CuPN2 [I-42d], +1.6% biaxial strain in the (100) plane, other dimensions held
functional: HSE06
calculated band gap: 3.41 eV

Ir6GaAl5 [Cmmm]
functional: HSE06
calculated band gap: 0.00 eV

CS14 [R-3m], P = 4.5 GPa
functional: r2SCAN+D3(BJ)
calculated band gap: 2.43 eV

calcium orthostannate (Ca2SnO4) [Pbam], (001)-plane biaxial strain: +1.5%
functional: WC
calculated band gap: 2.76 eV
measured: unstrained Ca2SnO4 (Pbam): band gap = 5.05 eV

ordered MnClBr0.5I0.5 [R3m], uniaxial [0001] strain of +0.5%
functional: PBEsol+DMFT
calculated band gap: 4.21 eV

Pb2CaNBi [P4/mmm]
functional: BEEF-vdW
calculated band gap: 0.00 eV

half-Heusler ZrIrAs [F-43m]
functional: HSE06
calculated band gap: 1.08 eV

LiSr2AgP2 [Pmma]
functional: HSE06
calculated band gap: 1.10 eV

TaRh2Al5 [I4/mmm]
functional: PBEsol
calculated band gap: 0.00 eV

Bi3InS6 [R3m], P = 0.5 GPa
functional: optB86b-vdW
calculated band gap: 0.83 eV

Hg2CuTi-type Mn2CoGe, uniaxial [110] strain of +1.2%
functional: PBEsol
remark: doubtful
calculated band gap: 0.00 eV

Ti2PtCuAl2 [P-6m2], ε = -2.4% along [1-100], all other strain components zero
functional: r2SCAN
calculated band gap: 0.00 eV

CuSnS3 [R-3]
functional: LDA
calculated band gap: 0.00 eV

Y2BiSe [Fd-3m]
functional: r2SCAN
calculated band gap: 0.00 eV

Fe8Co [I4/mmm]
functional: r2SCAN
calculated band gap: 0.00 eV

hexagonal beryllium nitride, +3% biaxial (0001) strain at constant perpendicular cell length
functional: DD-r2SCANH
calculated band gap: 5.52 eV
measured: Be3N2 (Ia-3): band gap = 3.8 eV (film, ellipsometry)

C3H5N9 [P-1], P = 1.5 GPa
functional: GAM
calculated band gap: 3.20 eV

scheelite yttrium niobate, P = 1.5 GPa
functional: TM
calculated band gap: 4.00 eV
measured: YNbO4 (monoclinic fergusonite, C2/c) at ambient pressure: band gap = 4.56 eV (powder, 300 K, diffuse reflectance)

Pt2CuAl4 [R-3m]
functional: HSE06
calculated band gap: 0.00 eV

Sc6PtS2 [P-62m]
functional: HISS+SOC
calculated band gap: 0.00 eV

NbF4 [I4/mmm], +1% biaxial strain in the (001) plane
functional: rVV10
calculated band gap: 0.00 eV

In3Ga4Sb3As4 [R3m], P = 6 GPa
functional: r2SCAN
calculated band gap: 0.00 eV

Ti2ZrSe5Te [P3m1], (0001)-plane biaxial strain: +1.5%
functional: HSE06
calculated band gap: 0.00 eV

MnPt7 [R-3m]
functional: LDA
calculated band gap: 0.00 eV